Calculated properties

When In2GaAlP4 (space group Cm, No. 8) is calculated with HSE06@PBE, the calculated band gap is 2.00 eV. In the lab, Al0.25Ga0.25In0.5P (alloy, F-43m) shows a band gap of 2.25 eV (disordered alloy, at direct-indirect crossover composition).
When Hf4CN2 (space group I-4m2, No. 119) (-2.25% uniaxial strain parallel to [110]) is calculated with WC, the density of states within about 0.2 eV of the Fermi energy is 0.545 states/eV per atom.
When NaBr (space group Fm-3m) (on the lattice of NaCl) is calculated with MS2, the calculated band gap is 5.75 eV. Measurements on unstrained NaBr (NaCl structure, Fm-3m) find a band gap of 7.5 eV.
When Pb2HgS2Te (space group P3m1, No. 156) is calculated with PBEsol, the enthalpy of formation is -0.30 eV atom⁻¹.
We ran r²SCAN+rVV10 on ScBiO3 (space group Cc) (remark: doubtful) and found that its mh* (harmonic average over directions) is 1.707 m0.
When niobium mononitride (space group Fm-3m, No. 225) (cell parameters taken from HfN) is calculated with PW91, the K0 is 216 GPa. In the lab, NbN (Fm-3m) shows a bulk modulus of 319 GPa (on a polycrystal).
We ran PET-MAD-S 1.6+D3(BJ) (machine-learned potential) on Zn2SeTe (space group P-4m2, No. 115) (-1% uniaxial strain parallel to [110]) and found that its average volume per atom is 25.0 A^3/atom.
We ran PBEsol on rock-salt yttrium antimonide (space group Fm-3m, No. 225) (4 GPa) and found that its calculated band gap is 0.00 eV.
We ran PBEsol on InAlSb2 (space group P3m1, No. 156) and found that its Debye temperature from elastic constants is 229.1 K.
We ran SCAN on WMoSe2Te2 (space group P-6m2, No. 187) (remark: doubtful) and found that its mh* (harmonic average over directions) is 0.556 m0.
When Pt3Al7 (space group Im-3m) is calculated with PBEsol (remark: doubtful), the density of states within about 0.4 eV of the Fermi energy is 0.253 states/eV per atom.
When MnFeNi2 (space group Pmmm, No. 47) is calculated with PBEsol (remark: not the ground state), the unit-cell edge length a is 2.442 Å, the b-axis lattice constant is 3.550 Å, the cell parameter along the c axis is 4.901 Å, the volumetric mass density is 8.917 g/cm^3, the ⟨dNN⟩ is 2.442 Å and the shortest bond length from Fe to its first coordination sphere is 2.442 Å.
We ran rigid-ion Morse (force field) on MgZnSn2O6 (space group Cm) and found that its average volume per atom is 12.0 A^3/atom.
When Sr2ZrTiO6 (space group Amm2, No. 38) (2 GPa) is calculated with PBEsol (remark: doubtful), the mh* (harmonic average over directions) is 1.361 m0.
When Ga3PSb2 (space group P3m1) (at 4.5 GPa) is calculated with PBEsol0 (remark: doubtful: the step to a band edge, which was taken from another method's bands, may not hold here), the calculated band gap is 0.35 eV.
We ran HSE06@PBE on a sheet of HZO (εyy = +2%, other strain components zero, y in-plane and ⊥ shortest lattice vector) and found that its EA is 2.51 eV.
When AuSbS2 (space group P3m1, No. 156) (0.5 GPa) is calculated with PBE, the average volume per atom is 26.6 A^3/atom.
We ran PBEsol on niningerite (magnesium sulphide) (biaxially strained by +2.25% in the (111) plane) and found that its unit-cell edge length a is 5.235 Å, its volumetric mass density is 2.612 g/cm^3, its ⟨dNN⟩ is 2.618 Å, its shortest bond length from Mg to its first coordination sphere is 2.618 Å, its largest Mg–ligand distance in the first coordination shell is 2.618 Å and its perpendicular strain ε⊥ along the (111) normal is -1.262 %. Experimentally, unstrained MgS (NaCl, Fm-3m) has a = 5.19 Å (298 K). Experimentally, unstrained MgS (cubic, Fm-3m) has a density of 2.68 g/cm³ (298 K).
We ran PET-OMat-S (machine-learned potential) on Ta3Si5 (space group P4/mmm, No. 123) (5 GPa) and found that its average volume per atom is 14.8 A^3/atom.
We ran r²SCAN+rVV10 on MnFe4Pd5 (space group P2/m, No. 10) and found that its total magnetic moment per atom is 1.81 μB/atom.
We ran r2SCAN on hcp osmium and found that its density of states within about 0.2 eV of the Fermi energy is 0.561 states/eV per atom, its average vF is 8.152 10⁵ m/s and its m.p. is 3133 K. In the lab, it shows a melting point of 3000 °C (uncertainty 100 C).
When Pb4C3Ge (space group P-4m2) (+2% biaxial strain in the (001) plane) is calculated with PBEsol, the density of states within about 0.2 eV of the Fermi energy is 0.191 states/eV per atom and the avg. in-plane stress (+ = tension) is 1.876 GPa.
When HfSSe (space group P3m1, No. 156) (+4.5% uniaxial strain parallel to [0001]) is calculated with optB88-vdW (remark: without LO-TO splitting), the maximum zone-center phonon frequency (no LO-TO splitting) is 292 cm^-1.
We ran PBEsol on orthorhombic perovskite barium titanium oxide (biaxially strained by -1.2% in the (001) plane) and found that its elastic strain energy is 4.430 meV/atom and its avg. in-plane stress (+ = tension) is -4.440 GPa.
When Cd2Zn6S7Se (space group P3m1, No. 156) (biaxially strained by +0.8% in the (0001) plane) is calculated with PBEsol, the unit-cell edge length a is 3.910 Å, the cell parameter along the c axis is 25.49 Å, the volumetric mass density is 4.529 g/cm^3, the ⟨dNN⟩ is 2.355 Å, the shortest bond length from S to its first coordination sphere is 2.312 Å and the largest S–ligand distance in the first coordination shell is 2.498 Å.
When ScIn3N4 (space group Cm) (+2.4% biaxial strain in the (001) plane) is calculated with r2SCAN (remark: doubtful), the mh* (harmonic average over directions) is 0.397 m0.
We ran r2SCAN on cadmium pyroarsenate (space group C2/m, No. 12) (cell parameters taken from Mg2As2O7) and found that its mh* (harmonic average over directions) is 1.490 m0.
We ran PBE on ilmenite silver antimonate and found that its average volume per atom is 14.5 A^3/atom. Experiment gives AgSbO3 (Fd-3m) a volume of 13.44 Å³/atom (298 K, diffraction).
When Cs2GeCl3I3 (space group R3m, No. 160) (-0.75% uniaxial strain parallel to [0001]) is calculated with PBEsol, the unit-cell edge length a is 7.839 Å, the cell parameter along the c axis is 18.47 Å, the volumetric mass density is 4.185 g/cm^3, the ⟨dNN⟩ is 2.780 Å, the shortest bond length from Ge to its first coordination sphere is 2.311 Å and the largest Ge–ligand distance in the first coordination shell is 2.311 Å.
We ran r2SCAN on tetragonal rutile stannic oxide (+1.5% equibiaxial strain in (110), other strain components zero) and found that its mh* (harmonic average over directions) is 1.468 m0, its elastic strain energy is 8.761 meV/atom and its avg. in-plane stress (+ = tension) is 7.971 GPa.
When AlB2N3 (space group R32) is calculated with HSE06, the calculated band gap is 3.44 eV.
When NaLaMn2O6 (space group P4/mmm, No. 123) is calculated with MACE-MPA-0 (machine-learned potential) (remark: not the ground state), the average volume per atom is 11.5 A^3/atom.